Calculated properties

When Ta2WTiSi4 [Pmm2] is calculated with r2SCAN meta-GGA, the a-axis length is 3.012 Å, the unit-cell parameter b is 7.881 Å, the c-axis length is 5.171 Å, the density is 9.551 g/cm³ and the mean nearest-neighbour (NN) spacing is 2.591 Å.
When In₃AsSb₂ [I4̄m2, tetragonal] (+0.75% biaxial strain in the (001) plane) is calculated with GGA-PBEsol, the a-axis length is 4.553 Å, the c-axis length is 18.90 Å, the density is 5.618 g/cm³, the mean nearest-neighbour (NN) spacing is 2.750 Å, the shortest center-to-vertex distance in the As coordination polyhedron is 2.690 Å and the maximum distance from As to its first-shell neighbors is 2.690 Å.
When ordered In₀.₂Ga₀.₆Al₀.₂P [R3m, rhombohedral] (+2.25% biaxial strain in the (0001) plane) is calculated with r2SCAN meta-GGA, the a-axis length is 4.007 Å, the c-axis length is 47.70 Å, the density is 3.798 g/cm³, the mean nearest-neighbour (NN) spacing is 2.384 Å, the shortest center-to-vertex distance in the P coordination polyhedron is 2.355 Å and the maximum distance from P to its first-shell neighbors is 2.552 Å.
When Sn2Si3CGe4 [Imm2] is calculated with r2SCAN meta-GGA, the a-axis length is 3.879 Å, the unit-cell parameter b is 3.938 Å, the c-axis length is 27.99 Å, the density is 4.848 g/cm³ and the mean nearest-neighbour (NN) spacing is 2.361 Å.
When Al2NP [R3m] (-1% biaxial strain in the (0001) plane) is calculated with PBE+D3(BJ), the a-axis length is 3.410 Å, the c-axis length is 17.45 Å, the density is 2.806 g/cm³, the mean nearest-neighbour (NN) spacing is 2.018 Å, the shortest center-to-vertex distance in the Al coordination polyhedron is 1.898 Å and the maximum distance from Al to its first-shell neighbors is 2.035 Å.
We ran GGA-PBEsol on ordered Sn₀.₅₆₂₅Si₀.₄₃₇₅ [Cm, monoclinic] and found that its a-axis length is 8.579 Å, its unit-cell parameter b is 8.551 Å, its c-axis length is 12.11 Å, its density is 4.730 g/cm³, its mean nearest-neighbour (NN) spacing is 2.564 Å and its interaxial angle β in the conventional cell is 90.21 degrees.
We ran GGA-PBE on ordered Ga₂.₅Al₀.₅N₂P [Cm, monoclinic] and found that its a-axis length is 12.73 Å, its unit-cell parameter b is 3.423 Å, its c-axis length is 8.170 Å, its density is 4.790 g/cm³, its mean nearest-neighbour (NN) spacing is 2.032 Å and its interaxial angle β in the conventional cell is 106.0 degrees.
We ran GGA-PBE on Hg2SeTe [R3m] and found that its a-axis length is 4.577 Å, its c-axis length is 22.38 Å, its density is 7.458 g/cm³ and its mean nearest-neighbour (NN) spacing is 2.756 Å.
As measured, Ni3B (Pnma) has a = 5.222, b = 6.617, c = 4.392 Å (polycrystal, 293 K, Guinier powder X-ray diffraction, on the paper's own axes) and a density of 8.17 g/cm³ (298 K). When Ni3B [Pnma] is calculated with r2SCAN meta-GGA, the a-axis length is 5.154 Å, the unit-cell parameter b is 6.556 Å, the c-axis length is 4.338 Å, the density is 8.469 g/cm³, the mean nearest-neighbour (NN) spacing is 2.009 Å and the shortest center-to-vertex distance in the Ni coordination polyhedron is 2.009 Å.
When RuCoPtSi6 [Imm2] is calculated with GGA-PBE, the a-axis length is 3.856 Å, the unit-cell parameter b is 6.185 Å, the c-axis length is 10.95 Å, the density is 6.658 g/cm³, the mean nearest-neighbour (NN) spacing is 2.344 Å and the shortest center-to-vertex distance in the Co coordination polyhedron is 2.306 Å.
In experiments on unstrained PtTe2 (CdI2 type (C6), P-3m1), a = 4.01, c = 5.2 Å. In experiments on unstrained PtTe2 (moncheite, P-3m1), the density is 10.16 g/cm³. We ran r²SCAN+D3(BJ) on 1T-platinum ditelluride (+1% uniaxial strain along [0001]) and found that its a-axis length is 4.035 Å, its c-axis length is 5.296 Å, its density is 10.01 g/cm³, its mean nearest-neighbour (NN) spacing is 2.699 Å, its shortest center-to-vertex distance in the Pt coordination polyhedron is 2.699 Å and its maximum distance from Pt to its first-shell neighbors is 2.699 Å.
Experiment gives RuBr3 (P63/mcm) a = 6.487, c = 5.859 Å (293 K, diffraction) and a density of 5.3 g/cm³ (hexagonal). When ruthenium tribromide [P6₃/mcm, hexagonal] is calculated with r²SCAN+D3(BJ), the a-axis length is 6.456 Å, the c-axis length is 5.811 Å, the density is 5.397 g/cm³, the mean nearest-neighbour (NN) spacing is 2.497 Å, the shortest center-to-vertex distance in the Ru coordination polyhedron is 2.497 Å and the maximum distance from Ru to its first-shell neighbors is 2.497 Å.
We ran PBE+U on Dy₂Eu₃Rh₃ [P6₃/mcm, hexagonal] and found that its a-axis length is 8.440 Å and its c-axis length is 6.640 Å.
When CsRbSnI₆ [F4̄3m, cubic] is calculated with GGA-PBEsol, the a-axis length is 11.51 Å, the density is 4.792 g/cm³, the mean nearest-neighbour (NN) spacing is 3.135 Å, the shortest center-to-vertex distance in the Sn coordination polyhedron is 2.868 Å and the maximum distance from Sn to its first-shell neighbors is 2.868 Å.
When a two-dimensional (2D) nanosheet of GeSc₂Se₂Te₂ is calculated with rev-vdW-DF2, the a-axis length is 3.914 Å, the mean nearest-neighbour (NN) spacing is 2.757 Å, the vertical height h between the lowest and highest atoms is 10.56 Å, the shortest center-to-vertex distance in the Sc coordination polyhedron is 2.792 Å and the maximum distance from Sc to its first-shell neighbors is 2.846 Å.
We ran PBE+D3(BJ) on ordered Sb₂Se₀.₅Te₂.₅ [R3̄m, rhombohedral] and found that its a-axis length is 4.231 Å, its c-axis length is 59.12 Å, its density is 6.545 g/cm³, its mean nearest-neighbour (NN) spacing is 3.011 Å, its shortest center-to-vertex distance in the Te coordination polyhedron is 2.995 Å and its maximum distance from Te to its first-shell neighbors is 3.145 Å.
When Cd₆SeS₂Te₃ [P31m, trigonal] is calculated with GGA-PBEsol, the a-axis length is 7.585 Å, the c-axis length is 7.180 Å, the density is 5.572 g/cm³ and the mean nearest-neighbour (NN) spacing is 2.614 Å.
When Ga₃Al₃N₅As [Cm, monoclinic] (+2% biaxial strain in the (010) plane) is calculated with GGA-PBE, the a-axis length is 12.57 Å, the unit-cell parameter b is 3.244 Å, the c-axis length is 8.034 Å, the density is 4.581 g/cm³, the mean nearest-neighbour (NN) spacing is 1.997 Å and the shortest center-to-vertex distance in the Ga coordination polyhedron is 1.975 Å.
We ran GGA-PBE on ordered TaSi₀.₅Ge₀.₅ [Pmmm, orthorhombic] (at 1.5 GPa) and found that its a-axis length is 3.569 Å, its unit-cell parameter b is 3.836 Å, its c-axis length is 4.761 Å, its density is 11.79 g/cm³, its mean nearest-neighbour (NN) spacing is 2.620 Å and its shortest center-to-vertex distance in the Ge coordination polyhedron is 2.620 Å.
We ran GGA-PBEsol on SnSiO4 [Cmmm] (+1% biaxial strain in the (001) plane) and found that its a-axis length is 6.337 Å, its unit-cell parameter b is 6.499 Å, its c-axis length is 2.938 Å, its density is 5.786 g/cm³, its mean nearest-neighbour (NN) spacing is 1.848 Å and its shortest center-to-vertex distance in the Si coordination polyhedron is 1.780 Å.
Measurements on SiC (hexagonal, P63mc) find a density of 3.2 g/cm³ (300 K). We ran r²SCAN+D3(BJ) on carborundum [P6₃/mmc, hexagonal] and found that its a-axis length is 3.072 Å, its c-axis length is 7.918 Å, its density is 2.058 g/cm³ and its mean nearest-neighbour (NN) spacing is 1.773 Å.
We ran GGA-PBE on ScIn4AlN6 [Cm] (-2% uniaxial strain along [100]) and found that its a-axis length is 12.53 Å, its unit-cell parameter b is 3.503 Å, its c-axis length is 8.304 Å, its density is 5.793 g/cm³, its mean nearest-neighbour (NN) spacing is 2.062 Å and its shortest center-to-vertex distance in the Al coordination polyhedron is 1.912 Å.
We ran GGA-PBE on ordered Ge₀.₇₅Si₀.₂₅O₂ [Cmmm, orthorhombic] (+1% biaxial strain in the (100) plane) and found that its a-axis length is 6.217 Å, its unit-cell parameter b is 6.325 Å, its c-axis length is 5.771 Å, its density is 5.473 g/cm³, its mean nearest-neighbour (NN) spacing is 1.856 Å and its shortest center-to-vertex distance in the O coordination polyhedron is 1.815 Å.
Measurements on unstrained Ru2Si (Pnma) find a density of 9.749 g/cm³ (X-ray). When Ru₂Si [Pnma, orthorhombic] (-1% biaxial strain in the (100) plane) is calculated with r2SCAN meta-GGA, the a-axis length is 5.321 Å, the unit-cell parameter b is 3.967 Å, the c-axis length is 7.315 Å, the density is 9.904 g/cm³, the mean nearest-neighbour (NN) spacing is 2.428 Å and the shortest center-to-vertex distance in the Ru coordination polyhedron is 2.420 Å.
We ran GGA-PBE on W₅Mo₂ [I4/mmm, tetragonal] (+2.4% biaxial strain in the (001) plane) and found that its a-axis length is 3.255 Å, its c-axis length is 21.88 Å, its density is 15.92 g/cm³, its mean nearest-neighbour (NN) spacing is 2.781 Å, its shortest center-to-vertex distance in the W coordination polyhedron is 2.780 Å and its maximum distance from W to its first-shell neighbors is 2.785 Å.
When AlB₂N₃ [C2/m, monoclinic] is calculated with r²SCAN+rVV10, the a-axis length is 13.57 Å, the unit-cell parameter b is 2.652 Å, the c-axis length is 8.355 Å, the density is 2.433 g/cm³, the mean nearest-neighbour (NN) spacing is 1.493 Å and the interaxial angle β in the conventional cell is 124.7 degrees.
When Sc2In2GaN5 [Cm] is calculated with r2SCAN meta-GGA, the a-axis length is 10.50 Å, the unit-cell parameter b is 3.200 Å, the c-axis length is 7.826 Å, the density is 6.624 g/cm³, the mean nearest-neighbour (NN) spacing is 2.209 Å and the interaxial angle β in the conventional cell is 118.9 degrees.
When Ni₂Al [P3̄m1, trigonal] is calculated with r2SCAN meta-GGA, the a-axis length is 3.979 Å, the c-axis length is 4.909 Å, the density is 7.124 g/cm³ and the mean nearest-neighbour (NN) spacing is 2.403 Å.
When CaVAsO6 [Cm] (-1% biaxial strain in the (001) plane) is calculated with r2SCAN meta-GGA, the a-axis length is 10.25 Å, the unit-cell parameter b is 3.672 Å, the c-axis length is 6.945 Å, the density is 3.425 g/cm³, the mean nearest-neighbour (NN) spacing is 1.765 Å and the shortest center-to-vertex distance in the O coordination polyhedron is 1.624 Å.
We ran GGA-PBE on ordered Hg₀.₅Zn₀.₅S [P3m1, trigonal] and found that its a-axis length is 4.022 Å, its c-axis length is 6.686 Å, its density is 5.851 g/cm³, its mean nearest-neighbour (NN) spacing is 2.419 Å, its shortest center-to-vertex distance in the Zn coordination polyhedron is 2.347 Å and its maximum distance from Zn to its first-shell neighbors is 2.428 Å.
We ran GGA-PBE on GeSi₂ [Cm, monoclinic] (at 2 GPa) and found that its a-axis length is 14.50 Å, its unit-cell parameter b is 3.891 Å, its c-axis length is 9.303 Å, its density is 3.393 g/cm³, its mean nearest-neighbour (NN) spacing is 2.371 Å and its shortest center-to-vertex distance in the Si coordination polyhedron is 2.345 Å.
We ran r2SCAN meta-GGA on TiWCN [R3m, rhombohedral] (at 6 GPa) and found that its a-axis length is 3.028 Å, its c-axis length is 14.98 Å, its density is 10.79 g/cm³, its mean nearest-neighbour (NN) spacing is 2.116 Å, its shortest center-to-vertex distance in the C coordination polyhedron is 2.079 Å and its maximum distance from C to its first-shell neighbors is 2.116 Å.